Calculated properties

Within r2SCAN, Bi3ReO8 (space group I213, No. 199) is found to have a dE_g/dP of -109 meV/GPa, a calculated slope of Eg versus the natural logarithm of volume of 4.58 eV, a calculated derivative of the smallest direct gap with respect to ln V of 5.05 eV and a bulk modulus B of 41.8 GPa.
BiMg2ScO6 (space group R3, No. 146) was studied in r2SCAN, where its dE_g/dP equals 28.6 meV/GPa, its calculated slope of Eg versus the natural logarithm of volume equals -4.36 eV, its calculated derivative of the smallest direct gap with respect to ln V equals -4.49 eV and its bulk modulus B equals 152 GPa.
CaP4 (space group P21/c, No. 14) was studied in r2SCAN, where its dE_g/dP equals -43.4 meV/GPa, its calculated slope of Eg versus the natural logarithm of volume equals 2.25 eV, its calculated derivative of the smallest direct gap with respect to ln V equals 1.30 eV and its bulk modulus B equals 51.8 GPa.
LaMg2VN4 (space group Pmn21, No. 31) was studied in r2SCAN, where its dE_g/dP equals 2.1 meV/GPa, its calculated slope of Eg versus the natural logarithm of volume equals -0.25 eV, its calculated derivative of the smallest direct gap with respect to ln V equals -0.40 eV and its bulk modulus B equals 120 GPa.
Na3Cd2SbO6 (space group C2/m, No. 12) was studied in r2SCAN, where its dE_g/dP equals 41.0 meV/GPa, its calculated slope of Eg versus the natural logarithm of volume equals -3.69 eV, its calculated derivative of the smallest direct gap with respect to ln V equals -4.14 eV and its bulk modulus B equals 90.0 GPa.
Ni(PF6)2 (space group P-1, No. 2) was studied in r²SCAN+U+rVV10, where its dE_g/dP equals 38.0 meV/GPa, its calculated slope of Eg versus the natural logarithm of volume equals -1.14 eV, its calculated derivative of the smallest direct gap with respect to ln V equals -1.07 eV, its slope of ln(magnetic moment) vs. ln(volume) equals -0.01 and its bulk modulus B equals 29.9 GPa.
SrVF6 (space group P-1, No. 2) was studied in r²SCAN+U, where its dE_g/dP equals -11.9 meV/GPa, its calculated slope of Eg versus the natural logarithm of volume equals 0.59 eV, its calculated derivative of the smallest direct gap with respect to ln V equals 0.54 eV, its slope of ln(magnetic moment) vs. ln(volume) equals 0.03 and its bulk modulus B equals 49.5 GPa.
AgBi4F13 (space group I-4, No. 82) was studied in r2SCAN, where its dE_g/dP equals -0.4 meV/GPa, its calculated slope of Eg versus the natural logarithm of volume equals 0.02 eV, its calculated derivative of the smallest direct gap with respect to ln V equals 0.19 eV and its bulk modulus B equals 52.5 GPa.
Within r2SCAN, AgNbWO6 (space group P-31c, No. 163) is found to have a dE_g/dP of -53.7 meV/GPa, a calculated slope of Eg versus the natural logarithm of volume of 3.27 eV, a calculated derivative of the smallest direct gap with respect to ln V of 3.86 eV and a bulk modulus B of 60.9 GPa.
SrInF5 (space group C2/c, No. 15) was studied in r2SCAN, where its dE_g/dP equals 65.6 meV/GPa, its calculated slope of Eg versus the natural logarithm of volume equals -4.32 eV, its calculated derivative of the smallest direct gap with respect to ln V equals -4.32 eV and its bulk modulus B equals 65.8 GPa.
Within r2SCAN, ScAlCO (space group P63mc, No. 186) is found to have a dE_g/dP of 0.6 meV/GPa, a calculated slope of Eg versus the natural logarithm of volume of -0.12 eV, a calculated derivative of the smallest direct gap with respect to ln V of -1.34 eV and a bulk modulus B of 185 GPa.
Within r2SCAN, Nd4Si3S12 (space group R3c, No. 161) (remark: 4f levels left out) is found to have a dE_g/dP of 2.7 meV/GPa, a calculated slope of Eg versus the natural logarithm of volume of -0.16 eV, a calculated derivative of the smallest direct gap with respect to ln V of -0.16 eV and a bulk modulus B of 59.5 GPa.
Within r2SCAN, GaBF4 (space group I-42m) is found to have a dE_g/dP of -145 meV/GPa, a calculated slope of Eg versus the natural logarithm of volume of 2.92 eV, a calculated derivative of the smallest direct gap with respect to ln V of 2.23 eV and a bulk modulus B of 20.2 GPa.
CsBaVS4 (space group Pnma, No. 62) was studied in r²SCAN+rVV10, where its dE_g/dP equals -46.4 meV/GPa, its calculated slope of Eg versus the natural logarithm of volume equals 1.22 eV, its calculated derivative of the smallest direct gap with respect to ln V equals 1.24 eV and its bulk modulus B equals 26.3 GPa.
hexagonal boron nitride was studied in r²SCAN+rVV10, where its dE_g/dP equals -145 meV/GPa, its calculated slope of Eg versus the natural logarithm of volume equals 5.00 eV, its calculated derivative of the smallest direct gap with respect to ln V equals 4.50 eV and its bulk modulus B equals 34.6 GPa. Experimentally, it has a pressure slope of the gap of -36 meV/GPa (for the indirect gap, from the optical absorption edge) and a bulk modulus of 36.5 GPa (hexagonal).
Within r2SCAN, SrZnF4 (space group P21/c) is found to have a dE_g/dP of 25.2 meV/GPa, a calculated slope of Eg versus the natural logarithm of volume of -1.89 eV, a calculated derivative of the smallest direct gap with respect to ln V of -1.97 eV and a bulk modulus B of 75.1 GPa.